Simulation summary

beta-cristobalite SiO$_2$ (Fd-3m, cubic) by r²SCAN → lattice constant a 7.403 Å, density 1.968 g/cm³, mean distance to the nearest neighbour 1.603 Å [measured: a = 7.13 Å (high cristobalite (cubic), high-temperature form, called alpha in source), density = 2.2 g/cm³ (β-cristobalite (high), high-temperature phase)]
Nb2S3Se (P3m1), +2% biaxial strain in the (0001) plane by PBE+D3(BJ) → lattice constant a 3.397 Å, lattice constant c 11.93 Å, density 5.027 g/cm³, mean distance to the nearest neighbour 2.499 Å, shortest distance from Nb to its first shell of neighbours 2.463 Å, longest distance from Nb to its first shell of neighbours 2.610 Å
Si8 Ti3 W4 Zr1 (Pm, monoclinic) by GGA-PBE → lattice constant a 6.114 Å, lattice constant b 4.004 Å, lattice constant c 9.768 Å, density 8.298 g/cm³, mean distance to the nearest neighbour 2.526 Å, β of the conventional cell 90.61 °
Mo3 S8 W1 (Imm2, orthorhombic) by PBE+D3(BJ) → lattice constant a 3.150 Å, lattice constant b 24.16 Å, lattice constant c 5.456 Å, density 5.823 g/cm³, mean distance to the nearest neighbour 2.400 Å
Cu1 S1 Sc1 Te1 (Pmm2, orthorhombic), -2% uniaxial strain along [001] by r²SCAN → lattice constant a 4.053 Å, lattice constant b 4.829 Å, lattice constant c 4.400 Å, density 5.170 g/cm³, mean distance to the nearest neighbour 2.460 Å, shortest distance from S to its first shell of neighbours 2.324 Å
Mg2PdAg (P4/mmm), +1.2% biaxial strain in the (110) plane by GGA-PBE → lattice constant a 3.237 Å, lattice constant c 6.722 Å, density 6.199 g/cm³, mean distance to the nearest neighbour 2.787 Å, shortest distance from Mg to its first shell of neighbours 2.753 Å, longest distance from Mg to its first shell of neighbours 3.590 Å
Ir1 Ru1 (R-3m, rhombohedral) by GGA-PBEsol → lattice constant a 2.684 Å, lattice constant c 13.16 Å, density 17.80 g/cm³, mean distance to the nearest neighbour 2.684 Å
Si4 Ta1 W1 (C2/m, monoclinic) by GGA-PBE → lattice constant a 8.656 Å, lattice constant b 3.258 Å, lattice constant c 6.520 Å, density 9.298 g/cm³, mean distance to the nearest neighbour 2.650 Å, β of the conventional cell 112.0 °
Se1 Sn1, two-dimensional (2D) nanosheet by GGA-PBEsol → lattice constant a 4.231 Å, lattice constant b 4.233 Å, mean distance to the nearest neighbour 2.684 Å, height between the outermost atoms 2.709 Å
ZrSn3S8 (R-3m) by GGA-PBEsol → lattice constant a 7.327 Å, lattice constant c 17.90 Å, density 4.213 g/cm³, mean distance to the nearest neighbour 2.571 Å
WMo3N4 (P63mc), at 7.5 GPa by r²SCAN → lattice constant a 5.681 Å, lattice constant c 5.642 Å, density 11.11 g/cm³, mean distance to the nearest neighbour 2.131 Å, shortest distance from Mo to its first shell of neighbours 2.156 Å, longest distance from Mo to its first shell of neighbours 2.196 Å
In2AlN2As (Pm), -0.8% biaxial strain in the (010) plane by GGA-PBEsol → lattice constant a 6.305 Å, lattice constant b 3.565 Å, lattice constant c 8.959 Å, density 5.940 g/cm³, mean distance to the nearest neighbour 2.122 Å, shortest distance from N to its first shell of neighbours 1.890 Å
3C-SiC (F-43m, cubic), +1% biaxial strain in the (111) plane by GGA-PBEsol → lattice constant a 4.385 Å, density 3.159 g/cm³, mean distance to the nearest neighbour 1.890 Å, shortest distance from C to its first shell of neighbours 1.890 Å, longest distance from C to its first shell of neighbours 1.902 Å, strain normal to the (111) plane -0.210 % [measured: unstrained SiC (3C, F-43m): density = 3.2 g/cm³ (300 K); unstrained SiC (β, cubic, F-43m): a = 4.36 Å (300 K)]
FeCoB2 (Amm2), +2% uniaxial strain along [100] by GGA-PBE → lattice constant a 3.062 Å, lattice constant b 2.838 Å, lattice constant c 7.275 Å, density 7.167 g/cm³, mean distance to the nearest neighbour 1.973 Å, shortest distance from B to its first shell of neighbours 1.858 Å
S7 Se1 Sn4 (Cm, monoclinic), -1.5% biaxial strain in the (100) plane by PBE+D3(BJ) → lattice constant a 13.40 Å, lattice constant b 3.635 Å, lattice constant c 12.58 Å, density 4.777 g/cm³, mean distance to the nearest neighbour 2.576 Å, shortest distance from Se to its first shell of neighbours 2.680 Å
Cd7 Mg1 Se3 Te5 (Cm, monoclinic), +0.5% uniaxial strain along [010] by GGA-PBE → lattice constant a 14.88 Å, lattice constant b 9.151 Å, lattice constant c 7.877 Å, density 5.221 g/cm³, mean distance to the nearest neighbour 2.748 Å, shortest distance from Mg to its first shell of neighbours 2.666 Å
Sn2S3Se (Ima2), -0.5% biaxial strain in the (001) plane by GGA-PBE → lattice constant a 7.568 Å, lattice constant b 10.59 Å, lattice constant c 7.497 Å, density 4.562 g/cm³, mean distance to the nearest neighbour 2.619 Å, shortest distance from Sn to its first shell of neighbours 2.600 Å
Al1 Bi2 Fe1 O6 (R-3, rhombohedral), +2% biaxial strain in the (0001) plane by GGA-PBE → lattice constant a 5.692 Å, lattice constant c 13.20 Å, density 8.029 g/cm³, mean distance to the nearest neighbour 2.060 Å, shortest distance from O to its first shell of neighbours 1.953 Å, longest distance from O to its first shell of neighbours 2.100 Å
Bi1 Ga1 Pt2 (Pmmn, orthorhombic), -3% biaxial strain in the (001) plane by GGA-PBEsol → lattice constant a 3.961 Å, lattice constant b 5.353 Å, lattice constant c 7.266 Å, density 14.42 g/cm³, mean distance to the nearest neighbour 2.601 Å, shortest distance from Pt to its first shell of neighbours 2.529 Å
Ti3 Zn1 (Pmm2, orthorhombic), +1.5% biaxial strain in the (001) plane by GGA-PBEsol → lattice constant a 2.821 Å, lattice constant b 4.727 Å, lattice constant c 4.828 Å, density 5.391 g/cm³, mean distance to the nearest neighbour 2.763 Å, shortest distance from Zn to its first shell of neighbours 2.741 Å
Hf3TiO8 (P2/m), +0.5% biaxial strain in the (100) plane by GGA-PBE → lattice constant a 4.779 Å, lattice constant b 3.202 Å, lattice constant c 9.672 Å, density 7.981 g/cm³, mean distance to the nearest neighbour 2.050 Å, shortest distance from Ti to its first shell of neighbours 1.967 Å
Mo2 Nb1 Ta1 W2 (Amm2, orthorhombic), -1.6% biaxial strain in the (100) plane by GGA-PBEsol → lattice constant a 3.216 Å, lattice constant b 4.448 Å, lattice constant c 13.24 Å, density 14.61 g/cm³, mean distance to the nearest neighbour 2.702 Å, shortest distance from Mo to its first shell of neighbours 2.681 Å
Hf1 O4 Ti1 (P2$_1$, monoclinic) by GGA-PBEsol → lattice constant a 4.945 Å, lattice constant b 5.034 Å, lattice constant c 5.113 Å, density 7.682 g/cm³, mean distance to the nearest neighbour 1.984 Å, β of the conventional cell 99.51 ° [measured: Hf1 O4 Ti1 (Pbcn): density = 7.21 g/cm³]
Sb1 Ta3 (Pm-3n, cubic) by GGA-PBE → lattice constant a 5.299 Å, density 14.84 g/cm³, mean distance to the nearest neighbour 2.728 Å [measured: a = 5.274 Å (295 K, powder XRD)]
Pt5PdGe2Si (Amm2), +1.5% uniaxial strain along [010] by r²SCAN → lattice constant a 3.604 Å, lattice constant b 11.60 Å, lattice constant c 6.511 Å, density 15.31 g/cm³, mean distance to the nearest neighbour 2.488 Å, shortest distance from Pt to its first shell of neighbours 2.450 Å
Cs3 Cu1 O1 (P6$_3$/mmc, hexagonal), -1% uniaxial strain along [1-100] by GGA-PBEsol → lattice constant a 7.728 Å, lattice constant c 6.989 Å, density 4.369 g/cm³, mean distance to the nearest neighbour 2.981 Å, shortest distance from Cu to its first shell of neighbours 3.865 Å, longest distance from Cu to its first shell of neighbours 4.207 Å
anatase-type ZrO$_2$ by GGA-PBEsol → lattice constant a 4.001 Å, lattice constant c 10.66 Å, density 4.796 g/cm³, mean distance to the nearest neighbour 2.067 Å, shortest distance from Zr to its first shell of neighbours 2.067 Å, longest distance from Zr to its first shell of neighbours 2.146 Å [measured: ZrO2 (baddeleyite, P21/c): density = 5.89 g/cm³ (specific gravity)]
Mn1 Si2 Ti1 (P2$_1$, monoclinic), -1% uniaxial strain along [001] by GGA-PBEsol → lattice constant a 4.662 Å, lattice constant b 4.771 Å, lattice constant c 4.613 Å, density 5.149 g/cm³, mean distance to the nearest neighbour 2.358 Å, shortest distance from Mn to its first shell of neighbours 2.261 Å
Pt1 Ru1 (R-3m, rhombohedral), -0.5% biaxial strain in the (0001) plane by r²SCAN → lattice constant a 2.722 Å, lattice constant c 13.40 Å, density 17.16 g/cm³, mean distance to the nearest neighbour 2.722 Å, shortest distance from Pt to its first shell of neighbours 2.722 Å, longest distance from Pt to its first shell of neighbours 2.730 Å
Re (Fm-3m) by GGA-PBE → lattice constant a 3.914 Å, density 20.63 g/cm³, mean distance to the nearest neighbour 2.768 Å [measured: Re (P63/mmc): density = 21.02 g/cm³ (at STP)]
SrCaRuO4 (I4mm) by GGA-PBEsol → lattice constant a 3.802 Å, lattice constant c 12.38 Å, density 5.431 g/cm³, mean distance to the nearest neighbour 2.058 Å
Ge1 Si1 Ti2 (Pmmm, orthorhombic), -2% uniaxial strain along [001] by GGA-PBEsol → lattice constant a 3.652 Å, lattice constant b 3.782 Å, lattice constant c 4.275 Å, density 5.526 g/cm³, mean distance to the nearest neighbour 2.628 Å, shortest distance from Ge to its first shell of neighbours 2.628 Å